Calculated properties

1. Pb3GeS3Se (R3m): HSE06 computed band gap 0.79 eV
2. Sc6Mg2O (Fm-3m), -2.4% isotropic strain within the (001) plane: LDA computed band gap 0.00 eV
3. ZrY2N3 (P-3m1): PBEsol computed band gap 0.00 eV
4. Co4W (I4/m): HISS computed band gap 0.00 eV
5. NbGaBa2O6 (Fm-3m): DD-RSH-CAM computed band gap 5.92 eV
6. C7H5Br2NO2 (P-1), uniaxial [001] strain of +3%, laterally clamped: SG4 computed band gap 2.68 eV
7. Ti2Br5Cl (Amm2), in the Zr2Br5Cl lattice: r²SCAN+D3(BJ) computed band gap 0.28 eV
8. Ag2YMg (P4/mmm): HSE06 computed band gap 0.00 eV
9. CaSnZn2O4 (Imm2): HSE06+D3(BJ) computed band gap 2.04 eV
10. In2Mg3P4 (C2/c), P = 6 GPa: r²SCAN computed band gap 1.31 eV
11. SnCuRuSc (F-43m): HSE12s computed band gap 0.00 eV
12. CHN5O3 (Cc): rVV10 computed band gap 2.94 eV
13. Sn2Nb5V (P-4m2): r²SCAN computed band gap 0.00 eV
14. WNbSe5 (P2_1/m): HSE12s computed band gap 0.00 eV
15. NiCoCu6 (P-6m2): MGGAC computed band gap 0.00 eV
16. SnZrAg2Y2S8 (C2/m): SCAN0 computed band gap 1.73 eV
17. SnHf2O (Fdd2), P = 6 GPa: HSE06 computed band gap 0.00 eV
18. C34H20F4O2 (P-1), P = 3 GPa: HISS computed band gap 1.66 eV
19. HfB12 (Fm-3m): WC+SOC computed band gap 0.00 eV
20. Ge7C (Pm): mBEEF computed band gap 0.00 eV
21. Al4Ag2PtRu (P4mm): PBEsol+DMFT computed band gap 0.00 eV
22. WMoN4 (P-6m2): HSE06 computed band gap 1.29 eV
23. COS (R3m): HSE06+D3 computed band gap 6.18 eV
24. Zn2Cd3Te5 (I-4m2): DD-r²SCANH computed band gap 1.95 eV [measured: Zn0.40Cd0.60Te (alloy, F-43m): band gap 1.84 eV (film, 4.5 K, exciton photoluminescence plus binding energy)]
25. Li3Mg (Pm-3m): GW (G0W0@PBE) computed band gap 0.00 eV
26. SeS (P1), P = 6 GPa: HSEsol computed band gap 1.62 eV
27. Au4Ge (I4/m): PBEsol computed band gap 0.00 eV
28. CuPt4CoRu2 (P4/mmm), (001) biaxial strain, ε_∥ = -1.5%, ε_⊥ = 0: PBEsol computed band gap 0.00 eV
29. Co2PtGe2 (P4/mbm): r²SCAN computed band gap 0.00 eV
30. Ir5Hf3 (Pbam): MVS computed band gap 0.00 eV
31. Pb4Ni3Pt2 (P3m1), P = 9 GPa: HSE06 computed band gap 0.00 eV
32. Sn4InNi2Au (P-3m1), (11-20) biaxial strain, ε_∥ = +1%, ε_⊥ = 0: HSE06 computed band gap 0.00 eV